DFT results

According to GGA-PBEsol, InSnF5 [No. 71] (ε_biax = +1.5% in the (001) plane, all other strains zero) (remark: without LO-TO splitting) has a highest phonon wavenumber at q = 0 (without LO–TO splitting) of 553 cm^-1. According to r2SCAN+SOC, BaIn2Te2Se2 [C2] has an E_f of -1.09 eV atom⁻¹. According to GGA-PBEsol, LaScCu2O4 [P-3m1] has a static εr of 24.1. At the r²SCAN level, RaSnF6 [No. 148] (P = 6 GPa) shows a static εr of 6.9. According to r²SCAN, Ga2Al2S2TeSe3 [No. 1] has a calculated band gap of 2.49 eV. According to SCAN, InTe-II (sheared by +1.5% between the [001] and [110] axes) has a near-Fermi-level density of states (DOS, window half-width ≈ 0.2 eV) of 0.467 states/eV per atom and an average electron speed at the Fermi level of 9.923 10⁵ m/s. According to HSE06+BSE, delafossite AgAlO2 [No. 166] has a binding energy E_bind of the lowest momentum-direct exciton of 0.401 eV, a lowest bright exciton energy of 3.913 eV and a refractive index n at 589 nm with electron-hole interaction of 2.470. According to r²SCAN, AgY2ScC [No. 123] (same cell size and shape as MgY2ScC) has a near-Fermi-level density of states (DOS, window half-width ≈ 0.2 eV) of 1.088 states/eV per atom. According to PET-OMAD-S (machine-learned potential), PbSiAs2 [No. 122] has an E_f of 0.07 eV atom⁻¹. At the r²SCAN level, Y2ScInN4 [Pmm2] (-3.6% uniaxial strain along [001]) shows an E_strain of 18.50 meV/atom and a uniaxial stress (tension positive) of -12.40 GPa. According to GGA-PBEsol, La6SbAs3Se2 [No. 5] has a θD^el of 269.3 K. At the r²SCAN level, Au3NbSe2Te2 [No. 35] (same cell size and shape as Ag3NbSe2Te2) shows an average nearest-neighbor distance ⟨dNN⟩ of 2.603 Å and an Au-site bond length averaged over the 4 nearest neighbours of 2.696 Å. At the PET-OMAD-S+D3(BJ) (machine-learned potential) level, SO2 [No. 41] (P = 2 GPa) shows a frequency of the lowest Γ-point optical mode (negative values denote imaginary frequencies) of 67.25 cm^-1. At the WC level, YMoC2 [No. 194] (same cell size and shape as ScMoC2) shows a near-Fermi-level density of states (DOS, window half-width ≈ 0.2 eV) of 0.410 states/eV per atom. According to SevenNet-l3i5+D3(BJ) (machine-learned potential), ScAlCO [No. 166] has a mean atomic volume of 11.5 Å³/atom. Experimentally, it has a volume of 11.55 Å³/atom (293 K, diffraction). According to r²SCAN, HfNb3Ga2N2 [P3m1] has a near-Fermi-level density of states (DOS, window half-width ≈ 0.2 eV) of 0.495 states/eV per atom. According to GGA-PBEsol, LiCuS [No. 216] has a calculated direct band gap of 0.965 eV. According to r²SCAN, GaAlNP [No. 160] (P = 2 GPa) (remark: without LO-TO splitting) has a highest phonon wavenumber at q = 0 (without LO–TO splitting) of 694 cm^-1. According to HISS, Pt3In2Cu [P-3m1] (on the lattice of Pt3Ag2Cu) has a near-Fermi-level density of states (DOS, window half-width ≈ 0.2 eV) of 0.407 states/eV per atom. At the GGA-PBEsol level, SrMg2PtCd [No. 107] shows a ρ0λ within the basal plane of 13.98 10⁻¹⁶ Ω m², a product of resistivity and electron mean free path along the c direction of 13.97 10⁻¹⁶ Ω m², an isotropic Poisson ratio (VRH) of 0.324, a speed of sound (longitudinal, polycrystalline) of 3.476 km s⁻¹, an isotropic aggregate VS of 1.775 km s⁻¹ and a θD^el of 205.7 K. According to r²SCAN, Lu2BiSbO6 [No. 146] ((0001) plane strained biaxially by -0.5%) has a static εr of 9.9. At the HSE level, LaAuMgSb2 [No. 156] (remark: doubtful: the gap is so narrow that the bands may be inverted) shows a directional harmonic mean hole mass ⟨1/mh*⟩⁻¹ of 0.100 m0. According to r²SCAN, Zn4SnSiO8 [No. 216] has a frequency of the lowest Γ-point optical mode (negative values denote imaginary frequencies) of 83.48 cm^-1, a mean κ_lat (T = 300 K) of 4.310 W/(m·K) and a mean phonon thermal conductivity κph at room temperature, excluding phonon-isotope scattering of 4.351 W/(m·K). At the GGA-PBEsol level, AlB2-type NbB2 ((10-10) plane strained biaxially by +0.8%) shows a near-Fermi-level density of states (DOS, window half-width ≈ 0.2 eV) of 0.340 states/eV per atom, an average electron speed at the Fermi level of 8.222 10⁵ m/s, an E_strain of 1.942 meV/atom and a mean in-plane stress σ∥ (positive = tensile) of 5.146 GPa.